Computed values

| formula | space group | case | functional | remark | result | experimental value |
|---|---|---|---|---|---|---|
| ScAg2Zn3 | P6/mmm | - | PET-MAD-S 1.6 (machine-learned potential) | - | lowest zone-center optical phonon frequency (negative if imaginary) -32.52 1/cm | - |
| CaGeNiSn2 | I4mm, No. 107 | - | DFT (PBEsol) | without LO-TO splitting | highest phonon wavenumber at q = 0 (without LO–TO splitting) 277 1/cm | - |
| Ge2Si | P-3m1, No. 164 | - | hybrid DFT (HSE06) | - | calculated lowest direct bandgap 1.214 eV | - |
| Al3GaInN5 | R3m, No. 160 | - | mBJ | - | calculated lowest direct bandgap 2.116 eV | - |
| CuKLi2O2 | I4/mmm, No. 139 | - | SevenNet-l3i5 (machine-learned potential) | - | elastic stiffness constant C11 58.83 GPa; elastic stiffness constant C12 45.96 GPa; elastic stiffness constant C13 32.48 GPa; elastic stiffness constant C33 48.29 GPa; elastic stiffness constant C44 -2.64 GPa | - |
| As2CaMn2 | P-3m1, No. 164 | +2% biaxial strain in the (0001) plane | SevenNet-l3i5 (machine-learned potential) | not the ground state | volume per atom 19.9 Å³/atom | - |
| ordered Zr1.5Ti1.5Te2 | Amm2, No. 38 | +2% uniaxial strain along [100] | rVV10 | doubtful | mean density of states in a window of roughly ±0.2 eV centred on E_F 0.674 states/eV per atom | - |
| hexagonal FeInO3 | P6_3/mmc, No. 194 | - | HSE12s | not the ground state; without LO-TO splitting | highest phonon wavenumber at q = 0 (without LO–TO splitting) 689 1/cm | - |
| Cd2S3SeZn2 | Cmm2, No. 35 | +3.6% uniaxial strain along [010], other dimensions held | DFT (PBEsol) | - | lowest zone-center optical phonon frequency (negative if imaginary) 54.86 1/cm | - |
| LiPZn | F-43m, No. 216 | at 3 GPa | hybrid DFT (HSE06) | - | calculated E_gap 1.88 eV | LiPZn (F-43m) at ambient pressure: band gap = 2.12 eV (95 K) |
| GeRb2Te4Zn | I-42m, No. 121 | - | DFT (r2SCAN) | - | volume per atom 34.7 Å³/atom | - |
| As2Mg2PSbSi2 | C2, No. 5 | +1.5% biaxial strain in the (001) plane | MACE-MPA-0 (machine-learned potential) | - | elastic strain energy 3.334 meV/atom; mean in-plane stress σ_∥ (positive = tensile) 1.433 GPa | - |
| AlPd2ScSr | I-4m2, No. 119 | - | hybrid DFT (HSE06) | - | mean density of states in a window of roughly ±0.2 eV centred on E_F 0.525 states/eV per atom | - |
| Lu2S3 | C2/c | - | DFT (r2SCAN) | - | lowest zone-center optical phonon frequency (negative if imaginary) 70.94 1/cm; mean phonon thermal conductivity κ_ph at a temperature of 300 K 4.296 W/(m·K); orientation-averaged phonon thermal conductivity at 300 K for isotopically pure material 4.312 W/(m·K) | - |
| N2NaTa | R-3m, No. 166 | at 5 GPa | MACE-MPA-0 (machine-learned potential) | - | volume per atom 11.9 Å³/atom | - |
| Al2IrPt | Pmmm, No. 47 | - | DFT (PBEsol) | - | formation energy from the elements -0.93 eV atom⁻¹ | - |
| Ge4Hf4PdPt3 | P-43m, No. 215 | - | PET-MAD-S 1.6 (machine-learned potential) | - | volume per atom 19.1 Å³/atom | - |
| MgHf4InN2 | P-6m2 | - | DFT (PBEsol) | - | formation energy from the elements -1.03 eV atom⁻¹ | - |
| LiTaO2 | P63/mmc | - | DFT (PBEsol) | - | lowest zone-center optical phonon frequency (negative if imaginary) 53.83 1/cm; mean phonon thermal conductivity κ_ph at a temperature of 300 K 27.28 W/(m·K); lattice thermal conductivity perpendicular to the c axis at 300 K 37.37 W/(m·K); c-axis lattice thermal conductivity at 300 K 7.095 W/(m·K); orientation-averaged phonon thermal conductivity at 300 K for isotopically pure material 27.42 W/(m·K); average ε_∞ 7.715 | - |
| BaCd3Pt | I4mm, No. 107 | - | DFT (PBEsol) | - | formation energy from the elements -0.39 eV atom⁻¹ | - |
| SnHfF6 | Fm-3m | - | DFT (r2SCAN) | - | directionally averaged hole effective mass (harmonic mean) 0.732 m_0 | - |
| Zr2MoAu | P4/mmm | - | HSEsol | without LO-TO splitting | highest phonon wavenumber at q = 0 (without LO–TO splitting) 242 1/cm | - |
| N2SiZn | R3m, No. 160 | at 6 GPa | hybrid DFT (HSE06) | - | calculated E_gap 2.19 eV | - |
| MgGa2Se4 | I-4 | - | DFT (r2SCAN) | - | CBM effective mass 0.21 m_0 | - |
| Bi2ZrO5 | Cmc21 | - | DFT (r2SCAN) | - | transverse wave speed c_T in a polycrystalline solid 2.056 km/s; Debye temperature (elastic) 262.4 K | - |
| Cu3DyGa2 | P6/mmm, No. 191 | - | DFT (r2SCAN) | - | formation energy from the elements -0.33 eV atom⁻¹ | - |
| In4N2PSb | P3m1, No. 156 | - | DFT (r2SCAN) | - | volume per atom 22.1 Å³/atom | - |
| AuBiS2 | R-3m, No. 166 | - | DFT (PBEsol) | - | bulk modulus 52 GPa | - |
| Mg2PbS2Se | Cmc2_1, No. 36 | - | DFT (r2SCAN) | - | lowest zone-center optical phonon frequency (negative if imaginary) 46.92 1/cm | - |
| PdRh3Y4 | P4/mmm, No. 123 | - | rMS-RPBEl | - | mean density of states in a window of roughly ±0.2 eV centred on E_F 0.540 states/eV per atom | - |
| CoGeMnTi | F-43m, No. 216 | - | PET-OMat-S (machine-learned potential) | - | G_H 115.8 GPa; Young's modulus (Voigt–Reuss–Hill average) 290.4 GPa; elastic stiffness constant C11 354.3 GPa; elastic stiffness constant C12 118.5 GPa; elastic stiffness constant C44 114.3 GPa; VRH Poisson's ratio 0.255 | - |
| As2Au3CsRb2 | R-3m, No. 166 | - | hybrid DFT (HSE06) | - | calculated E_gap 1.77 eV | - |